When Cd3In (space group I4/mmm, No. 139) (under 8 GPa pressure) is calculated with optB88-vdW, the calculated band gap is 0.00 eV.
When Ca6MgTl (space group R-3m, No. 166) is calculated with r2SCAN, the formation energy is -0.11 eV per atom.
We ran RPBE on BaSrHf2O6 (space group P4/mmm, No. 123) (uniaxially strained by +1% along [110]) and found that its energy relative to the unstrained cell is 0.916 meV/atom and its uniaxial stress, positive in tension is 2.238 GPa.
When Au5Sn (space group R32) (+1.5% biaxial strain in the (0001) plane) is calculated with PBEsol, the density of states within about 0.2 eV of the Fermi level is 0.297 states/eV per atom.
We ran HSE06@PBE on In3GaO6 (space group R3) and found that its calculated smallest direct gap is 3.038 eV.
We ran PBE on GeSi2O6 (space group C222, No. 21) and found that its longest distance from O to its first shell of neighbours is 1.744 Å.
We ran PET-MAD-S 1.6 (machine-learned potential) on Mg2Hg2Se3Te (space group Cm, No. 8) and found that its formation energy is -0.79 eV per atom.
We ran PBE on MgZnO2 (space group P3m1, No. 156) ((0001) plane strained biaxially by +1.6%) and found that its volume is 12.4 Å³ per atom.
We ran PBE+D3(BJ) on Mo2Sn2S7Se (space group P3m1, No. 156) and found that its volume is 19.8 Å³ per atom.
When PbSn5C6 (space group P3m1, No. 156) is calculated with PBEsol+D3 (remark: doubtful: it includes the strain energy of another functional's geometry), the formation energy is 0.92 eV per atom.
When PbGe2 (space group P-3m1) is calculated with PET-OMAD-S (machine-learned potential), the volume is 28.6 Å³ per atom.
When MgPb2S2Se (space group Imm2) (+1.5% biaxial strain in the (100) plane) is calculated with PBE (remark: doubtful), the hole mass (harmonic mean over directions) is 0.348 m_e.
When WReS2Se2 (space group P-3m1, No. 164) is calculated with PBE+D3(BJ), the calculated band gap is 0.00 eV.
We ran BLYP on HgBa2CuO4 (space group P4/mmm, No. 123) ((001) plane strained biaxially by +3%) and found that its density of states within about 0.2 eV of the Fermi level is 0.108 states/eV per atom, its energy relative to the unstrained cell is 15.54 meV/atom and its mean in-plane stress, positive in tension is 4.004 GPa.
When SnGe2SiO8 (space group C2) is calculated with MACE-MPA-0 (machine-learned potential), the volume is 16.9 Å³ per atom.
When MgFeF4 (space group Cmmm) is calculated with PBE (remark: without LO-TO splitting), the highest zone-center phonon is 479 cm⁻¹.
When Pb2SSe (space group P4/mmm, No. 123) ((110) plane strained biaxially by -2.4%) is calculated with PBEsol+SOC, the calculated smallest direct gap is 0.265 eV. Experiment gives unstrained PbS0.5Se0.5 (alloy, Fm-3m) a band gap of 0.33 eV (300 K).
We ran r2SCAN on B1 ZrN (+2.4% equibiaxial strain in (001), other strain components zero) and found that its density of states within about 0.2 eV of the Fermi level is 0.343 states/eV per atom, its mean Fermi velocity is 9.903 10⁵ m/s, its energy relative to the unstrained cell is 26.34 meV/atom and its mean in-plane stress, positive in tension is 13.85 GPa.
We ran PBE on Pb2Si6C5Ge3 (space group P3m1) and found that its density is 5.494 g/cm³, its mean distance to the nearest neighbour is 2.114 Å, its lattice constant a is 3.217 Å, its lattice constant c is 29.03 Å and its mean distance from the Pb site to its first shell of neighbours is 2.321 Å.
We ran LDA on NbSnS4 (space group P-6m2, No. 187) and found that its formation energy is -0.87 eV per atom.
When FeNi2O4 (space group Fd-3m, No. 227) (+1.5% equibiaxial strain in (001), other strain components zero) is calculated with PBE (remark: doubtful), the density of states within about 0.4 eV of the Fermi level is 0.846 states/eV per atom, the energy relative to the unstrained cell is 5.166 meV/atom and the mean in-plane stress, positive in tension is 6.088 GPa.
When VPtTe4 (space group P2/m, No. 10) ((100) plane strained biaxially by +3%) is calculated with LDA, the magnetic moment is 0.27 μB per atom.
We ran PET-OMat-S (machine-learned potential) on SnSi3 (space group P-4m2) (-3% biaxial strain in the (001) plane) (remark: without LO-TO splitting) and found that its highest zone-center phonon is 466 cm⁻¹.
We ran LDA on Pb2CdI6 (space group P3m1) and found that its electron effective mass is 0.57 electron masses.
We ran PBE on KHSO4 (space group P21/c, No. 14) (remark: doubtful: it includes the strain energy of another functional's geometry) and found that its formation energy is -1.52 eV per atom. Experiment gives KHSO4 (α, orthorhombic, Pbca) a formation enthalpy of -1161 kJ/mol.
When Pb3ZrHf2O9 (space group Pmm2, No. 25) (in the Pb3ZrTi2O9 lattice) is calculated with r2SCAN, the calculated band gap is 2.62 eV.
When IrPtSi2 (space group P21/m, No. 11) is calculated with PBE, the shortest distance from Ir to its first shell of neighbours is 2.409 Å and the longest distance from Ir to its first shell of neighbours is 3.029 Å.
We ran r2SCAN on Ag2PdSn (space group Pm) (+2% biaxial strain in the (001) plane) and found that its volume is 18.0 Å³ per atom.
When Na2Be3S4 (space group P-6m2, No. 187) is calculated with PBEsol, the elastic constant C33 is 40.51 GPa, the elastic constant C44 is 6.32 GPa and the Poisson's ratio (Hill average) is 0.286.
We ran r2SCAN on Nb2O5 (space group P2/m, No. 10) (uniaxially strained by -2% along [010]) and found that its calculated band gap is 2.27 eV. In experiments on unstrained Nb2O5 (monoclinic, P2/m), the band gap is 3.1 eV (powder, diffuse reflectance spectroscopy).
When Ag2CuSn (space group Pmm2, No. 25) ((001) plane strained biaxially by -1%) is calculated with PBE (remark: doubtful: the k-mesh, or the interpolation on it, may be too coarse), the density of states within about 0.2 eV of the Fermi level is 0.290 states/eV per atom.
We ran rVV10 on Pd3Au2CoSn2 (space group Pmm2) (remark: not the ground state) and found that its density of states within about 0.2 eV of the Fermi level is 0.638 states/eV per atom, its spin polarisation near the Fermi level is -32.25 % and its largest spin moment on one atom is 1.328 μB.